DFT results

We ran SevenNet-l3i5 (machine-learned potential) on Ag2GaAlO4 (P-3m1) and found that its bulk elastic modulus is 145 GPa. We ran DFT (r2SCAN) on a Ga-on-Ge substitution in thorium nickel germanide (ThNi2Ge2) (I4/mmm, no. 139) ((001) biaxial strain ε_∥ = +0.75% (ordered-cell indexing), 1 of 10 sublattice sites) and found that its density of states N(E) averaged over approximately E_F ± 0.4 eV is 0.673 states/eV per atom. We ran DFT (PBE) on the (110) surface of NiCuAl2 intermetallic (P4/mmm, no. 123) (6.2 Å thick) and found that its vacuum work function is 4.63 eV. We ran revPBE on the (100) surface of rhodium telluride (RhTe2) (Pnnm, no. 58) (10.8 Å thick) and found that its vacuum work function is 4.37 eV. We ran r2SCAN+rVV10 on a nanosheet of BiSnSbTe4 (R3m, no. 160) (2L) (remark: doubtful) and found that its CBM depth below vacuum is 4.38 eV. We ran DFT (PBEsol) on Cu3Sn2Bi intermetallic (P-3m1, no. 164) and found that its bulk elastic modulus is 81 GPa. When a sheet of GeCr2SiTe6 (R3) (2 layers) is calculated with PBE+D3(BJ), the ionization energy is 4.88 eV. When a neutral B antisite on the P site in AlBNP (P3m1, no. 156) (-1% biaxial strain in the (0001) plane of the ordered structure, 36-atom supercell) is calculated with PBE+D3, the largest single-site spin moment (m_max) is 0.015 μ_B. When a nanosheet of HfSSe is calculated with DFT (PBEsol), the CBM depth below vacuum is 5.23 eV. When Ga substituting for Mg in MgLu2S4 (I41/amd) (1 in 4) is calculated with DFT (PBEsol) (remark: doubtful), the net spin magnetization integrated over the cell is 0.087 μ_B and the largest single-site spin moment (m_max) is 0.020 μ_B. We ran DFT (r2SCAN) on Ta4Nb2CN2 (C2) and found that its average distance from Ta to its 3 nearest neighbors is 2.164 Å and its average distance from Nb to its 3 nearest neighbors is 2.175 Å. We ran DFT (r2SCAN) on hafnium nickel arsenide (HfNi4As2) (P42/mnm, no. 136) and found that its lattice constant a is 6.992 Å, its lattice parameter c is 3.724 Å, its calculated density is 10.27 g cm⁻³, its average nearest-neighbor distance is 2.391 Å and its average distance from As to its 6 nearest neighbors is 2.333 Å. We ran Stillinger-Weber (force field) on ZnCd3S3Se (Amm2) and found that its shear modulus (VRH average) is 39.37 GPa, its E_Hill is 98.23 GPa, its frequency of the highest optical mode at Γ in the computed cell is 416.9 cm-1, its mixing energy relative to Zn4S3Se and Cd4S3Se in the Amm2 structure is 11.69 meV/atom, its Poisson's ratio (Voigt–Reuss–Hill average) is 0.248 and its aggregate compressional wave velocity V_P is 4.876 km/s. We ran DFT (r2SCAN) on hafnium manganese iron germanide (HfMn3Fe3Ge6) (P2, no. 3) and found that its density of states N(E) averaged over approximately E_F ± 0.4 eV is 0.493 states/eV per atom, its degree of spin polarisation around E_F is 4.21 % and its largest single-site spin moment (m_max) is 2.821 μ_B. We ran DFT (PBEsol) on the (100) surface of Cu3In2AlO6 (C2/m) (14.1 Å film) and found that its CBM depth below vacuum is 5.55 eV. We ran DFT (PBE) on a neutral N interstitial in Pt7Cu intermetallic (Fm-3m, no. 225) (32 atoms per supercell) and found that its largest displacement magnitude among host-lattice atoms is 0.238 Å. We ran PW91 on a neutral O interstitial in Si4Ge3C (P-43m, no. 215) (32 atoms per supercell) and found that its density of states N(E) averaged over approximately E_F ± 0.4 eV is 0.055 states/eV per atom. When alpha-quartz GeO2 (P3221, no. 154) is calculated with DFT (PBE), the formation energy per atom is -1.61 eV per atom. Measurements on it find a formation enthalpy of -550 kJ/mol (298 K, thermochemical tables). We ran DFT (PBEsol) on Ge substituting for P in hexagonal Na3P (P63/mmc) (1 in 6) and found that its net spin magnetization integrated over the cell is 1 μ_B and its largest single-site spin moment (m_max) is 0.116 μ_B. When the (11-20) surface of FeNi (P-6m2) (7.6 Å film) is calculated with vdW-DF-C09, the vacuum work function is 4.02 eV. When Mg2CuAg3 (R-3m) is calculated with WC, the formation energy per atom is -0.10 eV per atom. When the (0001) surface of α-Ga2O3 (R-3c) (9.1 Å film) is calculated with WC (remark: doubtful: it includes the strain energy of another functional's geometry), the surface energy σ is 0.98 J/m2. When a neutral Fe vacancy in iron tantalum sulfide (FeTaS4) (P-6m2, no. 187) (24 atoms per supercell) is calculated with DFT (r2SCAN), the density of states N(E) averaged over approximately E_F ± 0.4 eV is 0.544 states/eV per atom, the degree of spin polarisation around E_F is 10.74 %, the net spin magnetization integrated over the cell is 6.967 μ_B and the largest single-site spin moment (m_max) is 2.404 μ_B. When Ba3Ca3Hg4 (Amm2) is calculated with DFT (PBEsol), the density of states N(E) averaged over approximately E_F ± 0.4 eV is 0.970 states/eV per atom. We ran rVV10 on a nanosheet of FePTe3 (C2/m, no. 12) (1 ML) and found that its formation energy per atom is 0.15 eV per atom. We ran HSE06@PBE on a N-on-O substitution (site 4 of 4) in PbGe2SiO8 (C2, no. 5) (12.5% N-doped) and found that its calculated gap between the highest occupied and lowest unoccupied levels is 2.737 eV, its net spin magnetization integrated over the cell is 1 μ_B and its largest single-site spin moment (m_max) is 0.334 μ_B. We ran r2SCAN+SOC on the (11-20) surface of Pb2CGe (R3m, no. 160) (6.1 Å thick) (remark: doubtful: it includes the strain energy of another functional's geometry) and found that its surface energy σ is -0.12 J/m2. When the (0001) surface of NbCo3 intermetallic (P63/mmc, no. 194) (6.2 Å thick) is calculated with MACE-MPA-0 (machine-learned potential), the surface energy σ is 2.18 J/m2. When the (010) surface of PdPtGeSi (P21/m, no. 11) (7.2 Å thick) is calculated with DFT (PBE), the vacuum work function is 4.62 eV. When ScGe2SbSe5 (P3m1, no. 156) is calculated with rev-vdW-DF2, the lattice constant a is 3.961 Å, the lattice parameter c is 15.98 Å, the calculated density is 5.406 g cm⁻³, the average nearest-neighbor distance is 2.745 Å and the average layer spacing d_avg is 15.98 Å. We ran DFT (PBE) on a neutral Zr antisite on the Ni site (next to 1 Hf, 4 Sn and 3 Zr) in ordered Hf0.5Zr0.5NiSn (R3m, no. 160) (24 atoms per supercell) (remark: doubtful: the moment doesn't fit the electron count, so bands are partly filled on this k-mesh) and found that its net spin magnetization integrated over the cell is 0.667 μ_B and its largest single-site spin moment (m_max) is 0.336 μ_B. We ran DFT (PBEsol) on a Ta-on-Nb substitution in niobium oxide (NbO2) (I41/a, no. 88) (on 1 of 8 sublattice sites) and found that its substitution energy is -0.16 eV.